First-principles data

Crystal	Symmetry	Case	Method	Remark	Result	experiment
Ge1 Ni7	P6̄m2, No. 187	substitutional Co on the Ni site (CoNi) (site 1 of 3), dopant: Co, 2.38%	r2SCAN	-	DOS within ~0.4 eV of EF 1.080 states/eV per atom; spin polarization near EF -62.68 %; total spin moment ms of the cell 24.37 μB; highest spin magnetic moment among all atomic sites 2.128 μB	-
alpha-nickel molybdate	-	substitutional Mn on the Ni site (MnNi) (site 1 of 2), 1/4 substitution	r2SCAN	-	unit cell dimension a 9.623 angstrom; unit cell dimension b 8.826 angstrom; length of lattice vector c 7.666 angstrom; average distance from the dopant site to its 6 nearest neighbors 2.088 angstrom; relative change in volume per atom 2.117 %	-
S1 Te1 W1	-	neutral Te-on-W antisite (TeW) (12-fold site) in a sheet, pure-element reservoirs, 36-atom supercell	PBEsol	doubtful: the cell isn't fully relaxed	defect formation enthalpy ΔHf 4.98 eV	-
KO2Cl	Cmcm	P substituting for O, 6.25% P	GW (G0W0@r²SCAN)	-	computed HOMO-LUMO gap 3.069 eV	-
Sc2CoP	Amm2	-	PBEsol	-	volume 16.0 A^3/atom	-
D019 MoCo₃	-	substitutional Hf on the Mo site (HfMo), 1/6 substitution	vdW-DF-C09	-	DOS within ~0.4 eV of EF 1.001 states/eV per atom; spin polarization near EF -0.59 %; total spin moment ms of the cell 0.633 μB; highest spin magnetic moment among all atomic sites 0.051 μB	-
Au4 Bi1 In1	Cmcm, No. 63	-	r2SCAN	-	formation energy per atom -0.04 eV per atom	-
Ag1 Cu2 (110) surface	I4/mmm, No. 139	9.6 Å thick film	PBEsol	-	work function φ 4.50 eV	-
PbVAsO6	P312	neutral O vacancy, 27-atom cell	r2SCAN	-	mean outward displacement of first-shell atoms from the defect site 0.253 angstrom; largest displacement of a host atom 0.551 angstrom	-
Au2 Ba1 S4 Sn1	I222, No. 23	-	HSE06	-	hole effective mass mh* harmonically averaged over directions 0.598 m_e	-
Nb1 Se4 Te4 W3	P3m1, No. 156	substitutional Mo on the W site (MoW) (site 2 of 3), 1/9 substitution	r²SCAN+rVV10	-	DOS within ~0.4 eV of EF 0.244 states/eV per atom	-
monazite-type calcium sulphate	P2₁/c, No. 14	-	HSE06	-	formation energy per atom -2.27 eV per atom	CaSO4 (Cmcm): formation enthalpy -1432.7 kJ/mol (298 K)
C4 Mo1 Si1 Ti2	P3m1, No. 156	-	HSE06	-	DOS within ~0.4 eV of EF 0.273 states/eV per atom	-
Ag3 Cu7 (110) surface	P4/mmm, No. 123	8.0 Å thick film	HSE12s	-	computed band gap 0.00 eV	-
Ga1 Ti3	Pm3̄n, No. 223	neutral Ga-site vacancy (VGa), Ga-rich limit, 32-atom supercell	r2SCAN	-	defect formation enthalpy ΔHf 4.09 eV	-
Mg6 O8 Ti1	Fm3̄m, No. 225	neutral H in an interstitial position (Hᵢ), calculated in a cell of 30 atoms	LDA+U	-	total spin moment ms of the cell 1 μB; highest spin magnetic moment among all atomic sites 0.449 μB	-
Al5 Ru1 Ti1	P4/mmm, No. 123	substitutional Zr on the Ti site (ZrTi), 1/4 substitution	r2SCAN	-	substitution energy E_sub -0.51 eV	-
Co5 Fe2 Ti1 (100) surface	I4/mmm, No. 139	7.7 Å thick film	EAM (force field)	-	specific surface energy 1.86 J/m2	-
As2 Eu1 Ru2	-	(101) surface slab, thickness ≈ 8 Å, P substituted for the outermost As	r2SCAN	-	DOS within ~0.2 eV of EF 0.971 states/eV per atom; spin polarization near EF 44.79 %; highest spin magnetic moment among all atomic sites 6.496 μB	-
Cu2 Ga9 Y3	C2/m, No. 12	-	r2SCAN	-	unit cell dimension a 12.83 angstrom; unit cell dimension b 9.851 angstrom; length of lattice vector c 4.162 angstrom	-
RbK3Na2As2	P3m1	neutral Na-on-K antisite (next to 4 As, 4 K and 3 Na), 32-atom cell, from the pure elements	PBEsol	-	defect formation enthalpy ΔHf 0.08 eV	-
AuAgCu2	Pmmm	(110) surface, 4.4 Å film	PBEsol	-	work function φ 4.99 eV	-
Ge6 V2 W1	C222, No. 21	-	PBEsol	-	DOS within ~0.4 eV of EF 0.468 states/eV per atom	-
chalcopyrite cadmium tin arsenide	-	-	HSE06	-	computed HOMO-LUMO gap 0.185 eV	-
MgCdZn3Te5	Imm2	(100) surface, 6.6 Å film	LDA	-	electron affinity (EA) 3.82 eV	-
double perovskite Ca₂NiWO₆ (010) surface	-	8.3 Å thick film	PBEsol	-	highest spin magnetic moment among all atomic sites 1.524 μB	-
Sc2In3GaN6	C2/m	neutral In-on-Sc antisite, 36-atom cell, from the pure elements	rMS-RPBEl	doubtful: it includes the strain energy of another functional's geometry	defect formation enthalpy ΔHf 4.38 eV	-
In1 N1 Zr2	P6₃/mmc, No. 194	substitutional W on the Zr site (WZr), dopant: W, 6.25%	r²SCAN+D3(BJ)	-	DOS within ~0.4 eV of EF 0.396 states/eV per atom	-
Cd2 Se3 Zn1 (101̄0) surface	P31m, No. 157	18.8 Å thick film	HSE06	-	computed minimum direct energy gap 2.126 eV	bulk Cd2 Se3 Zn1 (alloy, P63mc): band gap 1.99 eV (295 K, photoluminescence)
C4 Fe1 Mn3	Pmm2, No. 25	-	HSE06	doubtful: the cell isn't fully relaxed	DOS within ~0.4 eV of EF 0.286 states/eV per atom; spin polarization near EF 15.54 %; highest spin magnetic moment among all atomic sites 3.245 μB	-
Pt3 S4 Se1 Te1	-	neutral S-site vacancy (VS) (site 2 of 2) in a sheet, calculated in a cell of 36 atoms	r²SCAN+rVV10	doubtful	electron affinity (EA) 4.36 eV	-
PtNiSi	P4/nmm	(001) surface, 12.0 Å film	PBEsol	-	computed band gap 0.00 eV	bulk PtNiSi (P-62m): band gap 0 eV (metallic, no gap)